Ge4 Li4 Y3 (Immm, orthorhombic) by DFT (r2SCAN) => ΔEf -0.77 eV/atom
Ge2 Se1 Te1, sheet, -1.5% biaxial strain in its plane by PET-OMAD-S (machine-learned potential) => frequency of the lowest Γ-point optical mode (negative values denote imaginary frequencies) 63.00 cm⁻¹
Au1 Cu2 Ga1 Te4 (Pmm2, orthorhombic) by PET-MAD-S 1.6 (machine-learned potential) => total energy with respect to the I-42m-ordered phase 1.426 meV/atom
SrO2 (Pnma), -1.6% biaxial strain in the (001) plane by DFT (r2SCAN) => volume per atom 17.3 Å^3/atom [measured: unstrained SrO2 (I4/mmm): volume 13.76 Å³/atom (diffraction)]
Bi1 Sb1 U1 (P4/nmm, tetragonal) by DFT (r2SCAN) (remark: doubtful: the cells may be in different spin or electronic states, so their differences needn't come from the stated change) => electronic density of states near the Fermi level (within about 0.2 eV) 0.837 states/eV per atom, spin polarisation near the Fermi level 62.30 %, largest on-site spin moment 2.217 μ_B
Ge4 Hf1 Pd6 (P-6m2, hexagonal) by PET-OMat-S (machine-learned potential) => frequency of the lowest Γ-point optical mode (negative values denote imaginary frequencies) 66.96 cm⁻¹
Bi1 Ga1 Nb2 Rh2 (I-42d, tetragonal) by DFT (r2SCAN) => elastic constant C13 123.9 GPa, elastic constant C33 233.9 GPa, elastic constant C44 68.63 GPa, Poisson's ratio νH in the Hill approximation 0.327, longitudinal wave velocity of the polycrystalline aggregate 5.043 km s⁻¹, S-wave velocity of the polycrystalline material 2.558 km s⁻¹
Ba1 Ir1 K2 O5 (Immm, orthorhombic) by MACE-MPA-0 (machine-learned potential) => modulus of rigidity (Hill average) 29.17 GPa, aggregate Young's modulus Y (VRH) 75.10 GPa, Poisson's ratio νH in the Hill approximation 0.287, longitudinal wave velocity of the polycrystalline aggregate 4.269 km s⁻¹, S-wave velocity of the polycrystalline material 2.332 km s⁻¹, Debye temperature from elastic wave velocities 302.4 K